{"formula": "InGeAsS", "sg": "P63mc, #186", "xc": "r2SCAN+rVV10", "net moment [μB per atom]": 0.00}
{"formula": "stannite-type CdCu2GeTe4", "xc": "HSEsol", "energy of formation [eV per atom]": -0.27}
{"formula": "PtTiSi", "sg": "F-43m, #216", "xc": "PBEsol", "mean surface energy of the equilibrium shape [J/m²]": 2.00, "share of the equilibrium shape on its main form of face [%]": 80, "flatness of the equilibrium shape": 1, "elongation of the equilibrium shape": 1, "sphericity of the equilibrium shape": 0.91, "formation energy of a 5 nm particle [eV per atom]": -0.708}
{"formula": "Sn10RhMg6SbO30", "sg": "Cm, #8", "xc": "HSE06", "computed band gap with spin-orbit coupling [eV]": 2.38, "density [g/cm³]": 5.51, "energy above competing phases [meV/atom]": 63}
{"formula": "ordered In0.2Ga0.8Sb", "sg": "I-4, #82", "case": "(120) facet", "xc": "r²SCAN", "ionization potential [eV]": 4.71}
{"formula": "NbBO4", "sg": "I41/amd", "xc": "HSE06", "computed band gap [eV]": 4.29}
{"formula": "Ga6Cu6Hf", "sg": "Immm, #71", "case": "(101) facet", "xc": "r²SCAN", "adsorption energy of whole NH3 in r2SCAN [eV]": -1.33}
{"formula": "K12Hg2AsTe5", "sg": "R-3m", "xc": "DD-r2SCANH with spin-orbit coupling", "computed band gap [eV]": 1.89}
{"formula": "Ga3Y", "sg": "P63/mmc, #194", "xc": "r²SCAN", "density [g/cm³]": 6.45, "energy above competing phases [meV/atom]": 8, "cohesive energy [eV/atom]": 3.74, "states at Fermi level [per eV per atom]": 0.25}
{"formula": "YAgSn", "sg": "F-43m", "xc": "r²SCAN", "bulk modulus [GPa]": 77}
{"formula": "Ca3P2", "sg": "C2/m, #12", "xc": "r²SCAN", "energy of formation [eV per atom]": -1.33, "experiment": "Ca3P2 (phase not stated): formation enthalpy -120.5 kcal/mol"}
{"formula": "Ir15MnLa16O48", "sg": "P-1, #2", "xc": "r²SCAN", "remark": "the magnetic order is undecided", "net moment [μB per atom]": 0.05}
{"formula": "RhV26N27", "sg": "P-6m2", "xc": "r²SCAN", "density [g/cm³]": 6.49, "energy above competing phases [meV/atom]": 39, "cohesive energy [eV/atom]": 6.00, "states at Fermi level [per eV per atom]": 0.13}
{"formula": "Sb12SiO20", "sg": "I23", "xc": "r²SCAN", "energy of formation [eV per atom]": -1.48}
{"formula": "potarite (PdHg)", "sg": "P4/mmm", "case": "(101) surface", "xc": "r²SCAN", "surface energy [J/m²]": 0.85}
{"formula": "La2Se3", "sg": "Pnma, #62", "xc": "r2SCAN+rVV10", "bulk modulus [GPa]": 65}
{"formula": "NbPS", "sg": "Immm, #71", "xc": "r2SCAN+rVV10", "computed band gap [eV]": 0.00, "experiment": "band gap 0 eV (a metal, no gap)"}
{"formula": "Bi2O6C4", "sg": "C2/m, #12", "xc": "HSE06", "computed least direct gap [eV]": 3.76}
{"formula": "Ga2In3CsO8", "sg": "R-3m, #166", "xc": "r²SCAN", "density [g/cm³]": 6.80, "cohesive energy [eV/atom]": 4.44}
{"formula": "Cu2HgZn3Al2Te8", "sg": "C2", "xc": "r²SCAN", "density [g/cm³]": 5.77, "energy above competing phases [meV/atom]": 5, "cohesive energy [eV/atom]": 2.82}
{"formula": "Al2CdSiSb4", "sg": "I-42m, #121", "xc": "G0W0@r2SCAN (with r2SCAN's spin-orbit coupling added)", "computed least direct gap by G0W0 with spin-orbit coupling [eV]": 1.58, "computed excess of the least direct gap over the band gap by G0W0 with spin-orbit coupling [eV]": 0.17}
{"formula": "alpha-As2Te3", "sg": "C2/m, #12", "xc": "r2SCAN+D4", "volume [Å³ per atom]": 29.6, "experiment": "volume 28.47 Å³/atom (diffraction)"}
{"formula": "In2Mg", "sg": "I4/mmm, #139", "xc": "r2SCAN+rVV10", "net moment [μB per atom]": 0.00}
{"formula": "Nb29Se6S4", "sg": "C2/m, #12", "xc": "r²SCAN", "energy of formation [eV per atom]": -0.52}